Simulation summary

LuWN₃ (R3c) was studied in PBEsol (remark: without LO-TO splitting), where its highest zone-center phonon equals 958 cm-1.
Within r2SCAN+rVV10, PtTe₂O₆F₂ (P-3) is found to have a lattice constant a of 5.679 Å, a lattice constant c of 5.584 Å, a density of 6.222 g/cm³ and a mean distance to the nearest neighbour of 1.935 Å.
CoPt₂Pd₂ (I4/mmm) was studied in optPBE-vdW, where its density of states within about 0.2 eV of the Fermi level equals 1.316 states/eV per atom, its spin polarisation near the Fermi level equals -27.85 % and its largest spin moment on one atom equals 1.998 μB.
Au₄AgIn (Cmmm) was studied in HSE06, where its computed band gap equals 0.00 eV.
Sc₂Sn₂O₇ (C2/m) was studied in B3LYP, where its computed band gap equals 4.85 eV.
D019 trititanium aluminide (+2.4% equibiaxial strain in (10-10), other strain components zero) was studied in HSE06, where its computed band gap equals 0.00 eV. When unstrained Ti3Al (P63/mmc) is measured, the band gap is 0 eV (metallic, no gap).
Within HSE06, Sc₂V₂AsP₃O₁₆ (Cm) (AFM, alternating (001) planes) is found to have a magnetic moment of 0.00 μB/atom.
Ba₂CoF₆ (I4/mmm) was studied in PBEsol, where its volume equals 14.6 Å³/atom.
zinc(II) selenide (R3m) ((0001) biaxial strain, ε = +1.5%) was studied in Stillinger-Weber (force field), where its volume equals 23.2 Å³/atom. In experiments on unstrained ZnSe (F-43m), the volume is 22.55 Å³/atom (diffraction).
HfSn2PtS8 (P3m1) was studied in LDA, where its hole mass (harmonic mean over directions) equals 1.577 m_e and its median energy of the optical transitions equals 4.024 eV.
Within PBEsol, NaInSnF6 (P312) is found to have a formation energy of -2.41 eV/atom.
CSe2 (Pbcn) was studied in HSE06+BSE, where its binding energy of the lowest direct exciton equals 1.965 eV.
Ba2Zn7Ge (P-4m2) (on the lattice of Ba2Zn7Cd) was studied in r2SCAN, where its mean distance to the nearest neighbour equals 2.807 Å and its mean distance from the Ge site to its 4 nearest neighbours equals 2.654 Å.
C₂HgN₂ (I-42d) (external pressure of 6 GPa) was studied in HSE06+D3, where its computed smallest direct gap equals 5.920 eV and its hole mass (harmonic mean over directions) equals 2.187 m_e.
Ag₂In₂S₃Te (C2) was studied in HSE06, where its computed band gap equals 1.36 eV.
SbInO3 (Cm) was studied in PBEsol (remark: doubtful: it relaxed to a cell whose proportions differ from the given one's by over 8%), where its volume equals 15.7 Å³/atom.